GGA-PBEsol gives MgRuAgSi [F-43m] a bulk elastic modulus of 151 GPa. r²SCAN+D3(BJ) gives trigonal V3S5Se [P3m1] (at the lattice parameters of Mo3S5Se) a mean nearest-neighbour distance of 2.368 angstrom and an average distance from the V site to its 6 nearest neighbors of 2.376 angstrom. WC gives Y2Sc6C [Fm-3m] a density of states within about 0.2 eV of the Fermi energy of 1.687 states/eV per atom. optPBE-vdW gives AgInSn [Ima2] a density of states within about 0.2 eV of the Fermi energy of 0.448 states/eV per atom. GGA-PBEsol predicts that orthorhombic Sc3AsS2 [Immm] has a bulk elastic modulus of 103 GPa. GGA-PBEsol predicts that trigonal Rb2LiRhBr6 [P-3m1] (uniaxially strained by +3% along [11-20]) has a static dielectric constant of 9. GGA-PBEsol predicts that rhombohedral MgCd2ZnSe4 [R3m] has an enthalpy of formation of -0.7 eV atom⁻¹. HSEsol gives triclinic CuAgHgSiSeTe3 [P1] (at the lattice parameters of NaAgHgSiSeTe3) a calculated band gap of 0.9 eV. vdW-DF2 predicts that zinc-blende CdTe [F-43m] (-1% biaxial strain in the (111) plane) has an atomic volume of 39 Å³/atom. Experiment gives unstrained CdTe (F-43m) a volume of 34.01 Å³/atom (diffraction). HSE06 predicts that rhombohedral Cd3HgS2Se2 [R3m] has a calculated band gap of 1.0 eV. PET-OMat-S (machine-learned potential) predicts that orthorhombic LaCo2NiCu2 [Cccm] has an enthalpy of formation of -0.1 eV atom⁻¹. HSE06 gives tetragonal Mg3Pt2Au [P4/mmm] ((110) biaxial strain, ε = -0.75%) a density of states within about 0.2 eV of the Fermi energy of 0.206 states/eV per atom, a strain energy per atom of 1.142 meV/atom and a direction-averaged in-plane stress σip (positive for tension) of -1.522 GPa.